DFT results

Ba₄Se₃O in Pm3̄m, No. 221 was studied in PBE, where its calculated energy gap equals 1.4 eV. HfTi₂N₃ in I4/mmm, No. 139 was studied in LDA, where its calculated energy gap equals 0.0 eV. Within PBE, layered LiRhO₂ (-3% biaxial strain in (0001), no Poisson relaxation) is found to have a calculated energy gap of 1.3 eV. InAl₂BN₄ in P4̄2m, No. 111 (+1% [001] uniaxial strain) was studied in PBE0@PBE, where its calculated energy gap equals 4.0 eV. Within PBE, antifluorite Li₂Se in Fm3̄m, No. 225 (+1.6% axial strain along [001] at fixed cross-section) is found to have a calculated energy gap of 3.0 eV. Within GW (G0W0 from PBE), wurtzite ZnO in P63mc is found to have a calculated energy gap of 2.0 eV. Measurements on it find a band gap of 3.4 eV (298 K). GaAlNP in Pmm2 was studied in r2SCAN, where its calculated energy gap equals 0.0 eV. Within HSE06@PBE, wurtzite BP (+3% [0001] uniaxial strain) is found to have a calculated energy gap of 1.7 eV. In the lab, unstrained BP (F-43m) shows a band gap of 2.0 eV (298 K). Within GW (G0W0 from PBE), cubic Rb2GeF6 in Fm-3m (on the lattice of Rb2PdF6) is found to have a calculated energy gap of 10.7 eV. Within PBEsol, TiSb2 in I4/mcm (+1% biaxial strain in the (001) plane) is found to have a calculated energy gap of 0.0 eV. AlP in F4̄3m, No. 216 (lattice parameters set to AlAs values) was studied in HSE06@PBE, where its calculated energy gap equals 2.5 eV. Experiment gives unstrained AlP (F-43m) a band gap of 2.5 eV. InAlN2 in R3m (+1.6% biaxial strain in the (0001) plane, other dimensions held) was studied in HSE06@PBE, where its calculated energy gap equals 1.8 eV. In experiments on Al0.5In0.5N (alloy, wurtzite, P63mc), the optical gap is 2.56 eV (film, sputtered on sapphire, degenerate n-type 10^20-10^21 cm-3, Burstein-Moss shifted). antifluorite Rb2Te in Fm-3m was studied in GW (G0W0 from PBE), where its calculated energy gap equals 3.4 eV. In experiments on Rb2Te (phase not stated), the band gap is 3.3 eV. Within LDA, rock-salt BaTe in Fm-3m (-1.5% uniaxial strain along [110]) is found to have a calculated energy gap of 1.7 eV. B1 PbSe (-1% [001] uniaxial strain) was studied in LDA, where its calculated energy gap equals 0.0 eV. In the lab, unstrained PbSe (Fm-3m) shows a band gap of 0.28 eV (300 K, direct). Within PBE, OsO₂ in P4₂/mnm, No. 136 (at p = 15 GPa) is found to have a calculated energy gap of 0.0 eV.